orthorhombic Li₅ZrN₃ in Imm2, orthorhombic
functional: r2SCAN meta-GGA
atomic volume: 10 Å^3/atom

Rb7Mn4F18 in R3m
functional: r2SCAN+U
atomic volume: 21 Å^3/atom

tetragonal CsPdF₄ in P4/mbm, tetragonal
functional: r2SCAN meta-GGA
formation enthalpy: -2.1 eV per atom

tetragonal BeV₂O₆ in I4/mmm, tetragonal, temperature: 800
functional: PET-OMAD corrected by PBEsol
difference between the highest and lowest linear thermal expansion coefficients along the crystallographic axes over 300–800 K, from molecular dynamics with a DFT-corrected machine-learning potential: 2.1 ppm/°C

hexagonal NbVCo₂Sn₂ in P6₃/mmc, hexagonal
functional: r2SCAN meta-GGA
atomic volume: 16 Å^3/atom

tetragonal TiNiAs in P4/nmm, tetragonal
functional: r2SCAN+rVV10
atomic volume: 14 Å^3/atom

cubic Li₂MgGe in Fm-3m, cubic
functional: r2SCAN meta-GGA
atomic volume: 16 Å^3/atom

RbLuW2O8 in P-3m1
functional: r2SCAN with spin-orbit coupling
VB-edge spin splitting Δ_v from r2SCAN: 0.000 meV
valence-band-edge Rashba constant calculated with r²SCAN: 0.00 eV Å
r2SCAN spin splitting at the conduction band minimum: 0.000 meV
Rashba parameter at the conduction band minimum (r2SCAN): 0.00 eV Å
r2SCAN VBM valley splitting: 0.000 meV

trigonal NaTl₃V₂O₆F₂ in P-3m1, trigonal
functional: HSE06 hybrid DFT
calculated min. direct gap: 4.31 eV

cubic LiNi₃ in Pm-3m, cubic
functional: r2SCAN meta-GGA
largest atomic magnetic moment: 0.62 Bohr magnetons
saturation magnetization: 0.45 T
spin polarization ratio at the Fermi energy (absolute value): 63 %
FM stabilisation energy against the most favourable competing order: 51 meV per magnetic atom

hexagonal LiBaSb in P-6m2, hexagonal
functional: r2SCAN meta-GGA
atomic volume: 32 Å^3/atom
experiment: LiBaSb (P63/mmc): volume 31.22 Å³/atom (293 K, diffraction)

monoclinic La₂ScAlO₆ in P2₁/c, monoclinic
functional: r2SCAN meta-GGA
mass per unit volume: 6.12 g/cm3
formation energy ΔE_cp relative to the most competing phases: 17 meV atom⁻¹
crystal binding energy relative to isolated atoms: 6.96 eV per atom

tetragonal KIrBi₄ in I4/mcm, tetragonal
functional: r2SCAN meta-GGA
total magnetic moment per atom: 0.0 Bohr magnetons per atom

rhombohedral Li₅BiS₄ in R-3m, rhombohedral
functional: r2SCAN+rVV10
atomic volume: 18 Å^3/atom

RbCuS in P63/mmc, gap: HSE06, wavelength: 589, thickness: 500
functional: r2SCAN+rVV10 with independent particles and HSE06's gap
ε_∞ (IPA): 5.18

SiHCl3 in Pnma
functional: DD-r2SCANH
calculated energy band gap: 9.8 eV

Lu3NCl6 in C2/m
functional: r2SCAN+rVV10
formation enthalpy: -2.5 eV per atom

LaWOs3B4 in Pc
functional: DFT (PBE)
atomic volume: 13 Å^3/atom

cubic ZrCoNi₄ in F-43m, cubic
functional: r2SCAN meta-GGA
total magnetic moment per atom: 0.4 Bohr magnetons per atom

tetragonal K₃FeO₄ in I-42m, tetragonal
functional: r2SCAN+U
formation enthalpy: -1.5 eV per atom

tetragonal AgV₂S₄ in I4₁/amd, tetragonal
functional: r2SCAN meta-GGA
total magnetic moment per atom: 0.4 Bohr magnetons per atom

Ba3Zr3O6N2 in P4/mmm
functional: r2SCAN meta-GGA
formation enthalpy: -2.9 eV per atom

monoclinic Bi₂CdSe₄ in C2/m, monoclinic
functional: r2SCAN+rVV10
O₂ uptake by weight in the first reaction step: 3.8 %

monoclinic Cr₂Pu₂S₅ in P2₁/m, monoclinic
functional: r2SCAN meta-GGA
atomic volume: 22 Å^3/atom

monoclinic B₂H₆ in P2₁/c, monoclinic, no spin
functional: DFT (PBE)
atomic volume: 13 Å^3/atom

EuTa4C4N in R3m
functional: r2SCAN meta-GGA
atomic volume: 12 Å^3/atom

tetragonal Ag₂SrSiS₄ in I-42m, tetragonal
functional: r2SCAN+rVV10
atomic volume: 22 Å^3/atom

Mg3Fe2SnS8 in R-3m
functional: r2SCAN meta-GGA
atomic volume: 20 Å^3/atom

trigonal AgZrIO₆ in P312, trigonal
functional: the Bethe-Salpeter equation (on r2SCAN's bands)
Bethe-Salpeter binding energy E_b of the first singlet exciton: 0.635 eV
singlet–triplet energy gap ΔE_ST: 47.7 meV

BaMnGe in P4/nmm
functional: DFT (PBE)
largest atomic magnetic moment: 3.33 Bohr magnetons
saturation magnetization: 0.00 T
spin polarization ratio at the Fermi energy (absolute value): 0.0 %
FM stabilisation energy against the most favourable competing order: -138 meV per magnetic atom
experiment: ordered moment 3.7 μB (powder, for Mn, neutron diffraction)

hexagonal CaLaSn in P6₃/mmc, hexagonal
functional: r2SCAN meta-GGA
atomic volume: 31 Å^3/atom

hexagonal Ho₆RhAu₂ in P-62m, hexagonal
functional: r2SCAN meta-GGA
remark: 4f moments left out
total magnetic moment per atom: 0.0 Bohr magnetons per atom